DFT results

rock-salt MgSe, Bi substitutional on Mg, sublattice concentration 1/16 by SOGGA → substitution energy 3.48 eV
Cs2AgCuO4(010) surface in Amm2, #38, t_film = 7.8 Å by r2SCAN+rVV10 → calculated smallest direct gap 1.218 eV
Mg2Sc3Cu in P4/mmm by r2SCAN meta-GGA → volume 21.3 Å³/atom
Au6Si in P4/mmm, #123, neutral N in an interstitial position, simulation box of 28 atoms by DFT (PBEsol) → density of states within about 0.4 eV of the Fermi level 0.307 states/eV per atom
LaFeSi3(100) surface in I4mm, #107, t_film = 6.2 Å by r2SCAN meta-GGA → density of states within about 0.2 eV of the Fermi level 0.686 states/eV per atom
Cu8Sn(100) surface in I4/mmm, #139, t_film = 7.8 Å by DFT-LDA → work function 4.86 eV
ZnSnBi2 in I-42d, Pb substituting for Sn, 1 in 8 by HSE06 hybrid DFT (remark: doubtful: it includes the strain energy of another functional's geometry) → substitution energy 0.28 eV
InGa2Te2Se in Cm, #8 by DFT-LDA → calculated band gap 0.72 eV
MgZn2O3(010) surface in Cc, #9, t_film = 4.8 Å by r2SCAN meta-GGA → electron affinity 3.23 eV
CuCoGaO4 in Imma, #74, Mn substitutional on Co, sublattice concentration 1/4 by r2SCAN meta-GGA (remark: not the ground state; doubtful) → lattice constant a 5.870 Å, lattice constant b 5.869 Å, lattice constant c 8.306 Å, mean distance from the doped site to its 4 nearest neighbours 1.959 Å, change in volume per atom 0.547 %
HfAuAl in P-62m, #189 by MACE-MPA-0 (machine-learned potential) → shear modulus (Hill average) 52.08 GPa, Young's modulus (Hill average) 140.2 GPa, elastic constant C11 201.9 GPa, elastic constant C12 104.4 GPa, elastic constant C13 137.8 GPa, elastic constant C33 218.4 GPa
Co2B in I4/mcm, #140 by HSE06 hybrid DFT → density of states within about 0.4 eV of the Fermi level 0.233 states/eV per atom, spin polarisation near the Fermi level -25.90 %, largest spin moment on one atom 1.669 μB; vs expt.: ordered moment 0.76 μB (tetragonal I4/mcm, for Co, magnetization)
YPdTl in P31m, neutral Pd-on-Tl antisite, 27-atom cell by r2SCAN meta-GGA → density of states within about 0.4 eV of the Fermi level 0.594 states/eV per atom
ZrSn4S2Se8 in Cm, #8, isolated sheet, 2L by rVV10 → calculated band gap 0.16 eV
In2Al8As5Sb5 in P1, #1, Si substitutional on As (site 2 of 5), sublattice concentration 1/10 by DFT (PBEsol) → calculated widest gap near the Fermi level 0.447 eV, calculated gap between filled and empty levels 0.000 eV
Zn4S3Te in Cm by r2SCAN meta-GGA → lattice constant a 25.87 Å, lattice constant b 3.944 Å, lattice constant c 6.817 Å
Mg6In2N in P4/mmm, #123, Al substitutional on In, sublattice concentration 1/8 by PET-OMAD-S (machine-learned potential) → substitution energy 0.46 eV
VWFe2(110) surface in P4/mmm, #123, t_film = 5.8 Å by PBEsol+DMFT → calculated band gap 0.00 eV
Sc2V2GeSi in P4mm, #99 by HSE06 hybrid DFT → formation energy -0.75 eV/atom
Pd3PtSn8 in Pm-3m, #221 by DFT (PBEsol) → volume 22.4 Å³/atom
gray As, isolated sheet, 4L by r2SCAN+D3(BJ) (remark: doubtful) → height between the outermost atoms 12.39 Å
PtCu3(100) surface in I4/mmm, #139, t_film = 5.6 Å by WC (remark: doubtful: it includes the strain energy of another functional's geometry) → surface energy 2.22 J/m2
In8Te3Se3S2, isolated sheet by HSE06 hybrid DFT (remark: doubtful) → ionization energy 6.19 eV
V2MoFe in P4/mmm, #123, neutral vanadium-on-Fe antisite defect, 32-atom simulation cell, with respect to the elemental phases by HSE06 hybrid DFT (remark: doubtful: it includes the strain energy of another functional's geometry) → formation energy -1.13 eV
Ca2RuZn6(0001) surface in P-3m1, #164, t_film = 5.8 Å by r2SCAN meta-GGA → work function 3.84 eV
Ir3CuAl4(110) surface in P4/mmm, #123, t_film = 6.3 Å by r2SCAN meta-GGA → mean distance to the nearest neighbour 2.543 Å, distance between the film's outermost nuclei 4.430 Å, shortest distance between two atoms 2.506 Å
NbW3Se4Te4 in Pm, #6, neutral Nb-on-Te antisite defect (site 2 of 4), 24-atom simulation cell, with respect to the elemental phases by r2SCAN+rVV10 → formation energy 2.64 eV
Pt3GaO8 in R-3m, #166, Hg substitutional on Ga, sublattice concentration 1/4 by rVV10 → substitution energy 4.76 eV
KBO2 in R-3c, Ge substituting for B, 1 in 12 by HSE06 hybrid DFT → lattice constant a 12.90 Å, lattice constant c 7.539 Å, mean distance from the doped site to its 3 nearest neighbours 1.768 Å, change in volume per atom 2.806 %
BaSrUNiO6 in F-43m by HISS → bulk modulus 137 GPa
SnGe2SiC2 in P1, #1 by MACE-MPA-0 (machine-learned potential) (remark: doubtful: it relaxed to a cell whose proportions differ from the given one's by over 8%) → transverse speed of sound in a polycrystal 2.344 km/s, elastic Debye temperature 307.8 K
Ga-III(110) surface in I4/mmm, #139, t_film = 9.9 Å by DFT (PBEsol) → surface energy 0.70 J/m2; vs expt.: Ga (Cmce): mean surface energy 0.77 J/m² (293 K)